hexagonal CoN [P6_3mc] by rSCAN (remark: doubtful: it includes the strain energy of another functional's geometry) -> formation energy per atom 0.19 eV atom⁻¹
Zn4AlGaO7 [P63/mmc], +1.5% biaxial strain in the (0001) plane by hybrid DFT (HSE06) -> calculated energy gap 3.04 eV
tetragonal YPt2Ge2 [P4/nmm], 3 GPa by r2SCAN-L -> electronic density of states near the Fermi level (within about 0.2 eV) 0.534 states/eV per atom
monoclinic I2Br [C2], uniaxial strain ∥ [100]: +1% by DD-r2SCANH (remark: doubtful: differences from other cells or methods may come from unequal k-meshes, smearings or other settings) -> calculated direct gap Eg,dir 2.505 eV
ilmenite-type ZnSnO3 [R-3] by TASK -> calculated direct gap Eg,dir 3.126 eV; vs lab value: band gap = 3.7 eV (powder, optical absorption)
tetragonal Ag2AlGaSe4 [I-4] by PET-OMAD-S (machine-learned potential) -> incompressibility 58 GPa
ZrMoWO8 [Cm], -1.5% uniaxial strain along [010] by hybrid DFT (HSE06) -> calculated energy gap 4.18 eV
monoclinic YCuSn2S4 [P2/m] by SevenNet-l3i5 (machine-learned potential) (remark: without LO-TO splitting) -> highest optical phonon frequency at Γ 292 cm⁻¹